First-principles data

Formula	Space group	Case	expt.	Functional	Result
ZrCl4	P2/c	-3% uniaxial strain along [100]	-	r²SCAN+rVV10	calculated smallest direct gap 4.056 eV
rocksalt TiN	-	6 GPa	TiN (Fm-3m) at ambient pressure: volume = 9.49 Å³/atom (diffraction)	PET-OMat-S (machine-learned potential)	volume 9.4 Å³ per atom
Nb3CP2	R32	-	-	BLYP	formation energy -0.47 eV per atom
GePb5C5Sn	Cm	-	-	LDA	volume 18.4 Å³ per atom